Calculated properties

Rb2SeF4Br2 (I4/mmm) | DFT (r2SCAN) | calculated maximum gap around the Fermi energy 2.261 eV | calculated gap between the highest occupied and lowest unoccupied levels 2.261 eV
beta-MoMgO4 (C2/m), substitutional palladium on the magnesium site (Pd_Mg) (site 1 of 2), 1 out of 4 | DFT (r2SCAN) | calculated maximum gap around the Fermi energy 1.516 eV | calculated gap between the highest occupied and lowest unoccupied levels 1.516 eV; vs measured: MoMgO4 (C2/m): optical gap = 4.97 eV (the energy at which the edge's Urbach tails converge, from 100 to 500 K, by optical absorption, on a single crystal)
wolframite-type TaGaO4, substitutional strontium on the tantalum site (Sr_Ta), 1 out of 4 | DD-r2SCANH | calculated maximum gap around the Fermi energy 2.963 eV | calculated gap between the highest occupied and lowest unoccupied levels 2.168 eV | cell spin magnetic moment 3 μB | largest single-site spin moment (m_max) 0.688 μB; vs measured: undoped TaGaO4 (P2/c): band gap = 4.61 eV (powder, diffuse reflectance)
PtSn2S4Se2, neutral tin-site vacancy (V_Sn) (next to 3 S and 3 Se) in a sheet, 27-atom simulation cell | rev-vdW-DF2 | calculated maximum gap around the Fermi energy 0.767 eV | calculated gap between the highest occupied and lowest unoccupied levels 0.767 eV
α-FeBiO3, substitutional chromium on the bismuth site (Cr_Bi), 1 out of 8 | HISS | calculated maximum gap around the Fermi energy 3.978 eV | calculated gap between the highest occupied and lowest unoccupied levels 3.978 eV | cell spin magnetic moment 3 μB | largest single-site spin moment (m_max) 4.148 μB
LaGe2TaO8 (I-4), substitutional strontium on the lanthanum site (Sr_La), 1 out of 4 | hybrid DFT (HSE06) (remark: doubtful: the run may have ended in a false, metastable or unconverged electronic or spin state) | calculated maximum gap around the Fermi energy 4.686 eV | calculated gap between the highest occupied and lowest unoccupied levels 0.000 eV | cell spin magnetic moment 0.000 μB | largest single-site spin moment (m_max) 0.027 μB
BaLaZnNbO6 (P1), neutral O vacancy (site 5 of 6), 40-atom cell | hybrid DFT (HSE06) | calculated maximum gap around the Fermi energy 2.558 eV | calculated gap between the highest occupied and lowest unoccupied levels 2.558 eV
Ga3Al2P2As3 (Cm), Te substituting for P (site 1 of 2), 1 in 6 | DFT-PBEsol | calculated maximum gap around the Fermi energy 1.284 eV | calculated gap between the highest occupied and lowest unoccupied levels 0.000 eV
GaIn3N4 (R-3m), neutral nitrogen-site vacancy (V_N) (next to 3 Ga and 3 In), 32-atom simulation cell | hybrid DFT (HSE06) | calculated maximum gap around the Fermi energy 0.353 eV | calculated gap between the highest occupied and lowest unoccupied levels 0.000 eV
chalcopyrite AlCuS2, substitutional tellurium on the sulfur site (Te_S), 1 out of 16 | DFT (r2SCAN) | calculated maximum gap around the Fermi energy 2.003 eV | calculated gap between the highest occupied and lowest unoccupied levels 2.003 eV; vs measured: undoped AlCuS2 (I-42d): band gap = 3.5 eV (optical absorption and thermoreflectance)
CuAsF5 (C2/c), substitutional chlorine on the fluorine site (Cl_F) (next to 1 As), 1 out of 20 | r2SCANh (remark: not the ground state; doubtful) | calculated maximum gap around the Fermi energy 3.069 eV
FeCl3 (P1), substitutional selenium on the chlorine site (Se_Cl) (site 3 of 6), 1 out of 24 | HSEsol | calculated maximum gap around the Fermi energy 1.898 eV | calculated gap between the highest occupied and lowest unoccupied levels 1.898 eV | cell spin magnetic moment 1 μB | largest single-site spin moment (m_max) 3.938 μB
SnSi3 (Pmmn) | hybrid DFT (HSE06) | calculated maximum gap around the Fermi energy 0.819 eV | calculated gap between the highest occupied and lowest unoccupied levels 0.819 eV
InLaF6 (Fm-3m), substitutional sulfur on the fluorine site (S_F), 1 out of 24 | DD-r2SCANH (remark: doubtful) | calculated maximum gap around the Fermi energy 6.066 eV
VMg5O6 (C2/m), substitutional sulfur on the oxygen site (S_O) (site 2 of 2), 1 out of 18 | r2SCANh | calculated maximum gap around the Fermi energy 2.794 eV | calculated gap between the highest occupied and lowest unoccupied levels 2.794 eV | cell spin magnetic moment 9 μB | largest single-site spin moment (m_max) 2.407 μB
Ga2MgSe2Te2 (P1) | PBE0 | calculated maximum gap around the Fermi energy 3.085 eV | calculated gap between the highest occupied and lowest unoccupied levels 3.085 eV
CrLa3BeS7 (P63), neutral sulfur-site vacancy (V_S) (site 3 of 3), 24-atom simulation cell | hybrid DFT (HSE06) (remark: not the ground state) | calculated maximum gap around the Fermi energy 1.817 eV | calculated gap between the highest occupied and lowest unoccupied levels 1.817 eV | cell spin magnetic moment 8 μB | largest single-site spin moment (m_max) 3.578 μB
Al5InAs5Sb (Pm), substitutional silicon on the arsenic site (Si_As) (site 2 of 5), 1 out of 20 | DFT-PBEsol | calculated maximum gap around the Fermi energy 0.535 eV | calculated gap between the highest occupied and lowest unoccupied levels 0.000 eV
BeO (Pm-3n), neutral Be vacancy, 48-atom cell | DFT (r2SCAN) | calculated maximum gap around the Fermi energy 4.787 eV | calculated gap between the highest occupied and lowest unoccupied levels 0.688 eV; vs measured: undoped BeO (wurtzite, P63mc): band gap = 10.6 eV
CuAsO2, neutral O vacancy in a sheet, 32-atom cell | TM | calculated maximum gap around the Fermi energy 1.805 eV | calculated gap between the highest occupied and lowest unoccupied levels 1.805 eV
Ba5P4 (Cmce), Cs substituting for Ba (14-fold site), 1 in 20 | hybrid DFT (HSE06) | calculated maximum gap around the Fermi energy 1.550 eV | calculated gap between the highest occupied and lowest unoccupied levels 0.000 eV
AlGaN2 (Cm) | DFT-PBEsol | calculated maximum gap around the Fermi energy 2.917 eV | calculated gap between the highest occupied and lowest unoccupied levels 2.917 eV
YSc4AlN6 (Pm) | HISS | calculated maximum gap around the Fermi energy 1.791 eV | calculated gap between the highest occupied and lowest unoccupied levels 1.791 eV
Sn3TiSSe7 (P3m1), substitutional scandium on the titanium site (Sc_Ti), 1 out of 4 | r2SCAN+rVV10 (remark: doubtful: the moment doesn't fit the electron count, so bands are partly filled on this k-mesh) | calculated maximum gap around the Fermi energy 0.293 eV | calculated gap between the highest occupied and lowest unoccupied levels 0.000 eV
Ga5Al2Sb7 (I-4m2) | RS-DDH | calculated maximum gap around the Fermi energy 0.764 eV | calculated gap between the highest occupied and lowest unoccupied levels 0.764 eV
TiZr2Pb3O9 (Cm), substitutional tin on the zirconium site (Sn_Zr), 1 out of 6 | hybrid DFT (HSE06) | calculated maximum gap around the Fermi energy 3.776 eV | calculated gap between the highest occupied and lowest unoccupied levels 3.776 eV
BiYK2S4 (P2/m) | r2SCAN+D3(BJ)-ATM | calculated maximum gap around the Fermi energy 2.502 eV | calculated gap between the highest occupied and lowest unoccupied levels 2.502 eV
TiZr2GeO8 (I-4), neutral zirconium self-interstitial (Zr_i), 24-atom simulation cell | DFT (LDA) (remark: doubtful: a missing or small moment may come from starting with too little spin, or none) | calculated maximum gap around the Fermi energy 2.335 eV | calculated gap between the highest occupied and lowest unoccupied levels 0.000 eV
ZnCdTe2 (C2), substitutional antimony on the tellurium site (Sb_Te) (next to 2 Cd and 2 Zn), 8.33% Sb-doped | hybrid DFT (HSE06) | calculated maximum gap around the Fermi energy 1.384 eV | calculated gap between the highest occupied and lowest unoccupied levels 0.000 eV
SnPb3Te4 (Cmmm), neutral tellurium-site vacancy (V_Te) (next to 5 Pb and 1 Sn), 32-atom simulation cell | CAM-B3LYP | calculated maximum gap around the Fermi energy 2.422 eV | calculated gap between the highest occupied and lowest unoccupied levels 2.422 eV
CdHg2ZnTe4 (P-4m2), Ga substituting for Cd, 1 in 4 | hybrid DFT (HSE06) | calculated maximum gap around the Fermi energy 0.541 eV | calculated gap between the highest occupied and lowest unoccupied levels 0.000 eV
tetradymite-type Sb2SeTe2 (R-3m), substitutional aluminum on the antimony site (Al_Sb), 1 out of 14 | Hartree-Fock | calculated maximum gap around the Fermi energy 5.269 eV | calculated gap between the highest occupied and lowest unoccupied levels 5.269 eV; vs measured: undoped Sb2SeTe2 (R-3m): band gap = 0.34 eV (296 K, optical transmission)